* beta-Mn2V2O7 (C2/m), +3% biaxial strain in the (100) plane: PW91 largest spin moment on one atom 4.170 μB; vs expt.: unstrained Mn2V2O7 (alpha, triclinic, P-1): ordered moment 5.19 μB (single crystal, for Mn, 4 K, single-crystal neutron diffraction refinement)
* MgHg₂CoO₄ (Cm, no. 8): HSEsol largest spin moment on one atom 2.437 μB
* Ca₂VFeO₅ (Cc, no. 9): PBE+U largest spin moment on one atom 4.150 μB
* GeVCO₅ (P3₁, no. 144): r2SCAN largest spin moment on one atom 2.650 μB
* InCrBr₃ (P2₁/c, no. 14): PBEsol largest spin moment on one atom 3.629 μB
* CsMn2P6O18 (P-1): PBE+U largest spin moment on one atom 4.640 μB
* OsNi₂Sn₇ (Fmm2, no. 42): PBE largest spin moment on one atom 0.000 μB
* KNa₂CrO₃ (P4₂/mnm, no. 136): r2SCAN largest spin moment on one atom 2.810 μB
* HgMnTe₂ (Cm, no. 8), at the lattice parameters of CdMnTe₂: HSE06 largest spin moment on one atom 4.417 μB
* TlCdFeF6 (P-31c): PBE+U largest spin moment on one atom 4.410 μB
* K₂Sb₂Ni₂O₇ (P3̄m1, no. 164): PBE+U largest spin moment on one atom 2.050 μB
* W₆Ni₁₆Si₇ (Fm3̄m, no. 225): PBE largest spin moment on one atom 0.000 μB